First-principles data

## AsIn4P2Sb in R3m
MACE-MPA-0 (machine-learned potential) results
bulk modulus: 53 GPa

## neodymium cuprate (Nd2CuO4) in I4/mmm
PBEsol results
volume: 13 Å³ per atom
experiment: volume = 13.53 Å³/atom (diffraction)

## InLu3N4 in I4/mmm
PET-OMAD-S (machine-learned potential) results
volume: 13 Å³ per atom

## In2O9Si3 in P6_3/mcm
MACE-MPA-0 (machine-learned potential) results
bulk modulus: 132 GPa

## MgTe3Zn2 in Pmm2
PBE results
density: 4.782 g/cm³
mean distance to the nearest neighbour: 2.702 Å
lattice constant a: 4.438 Å
lattice constant b: 13.35 Å
lattice constant c: 6.305 Å
mean distance from the Te site to its 4 nearest neighbours: 2.725 Å

## Fe3Pd5 in Pmm2
PW91 results
density of states within about 0.2 eV of the Fermi level: 0.804 states/eV per atom
spin polarisation near the Fermi level: -63.76 %
largest spin moment on one atom: 3.063 μB

## CoFe6Mn in Pmm2
MACE-MPA-0 (machine-learned potential) results
shear modulus (Hill average): 62.45 GPa
Young's modulus (Hill average): 149.2 GPa

## Co3PtSi4 in R3
PBE results
remark: without LO-TO splitting
highest zone-center phonon: 403 cm⁻¹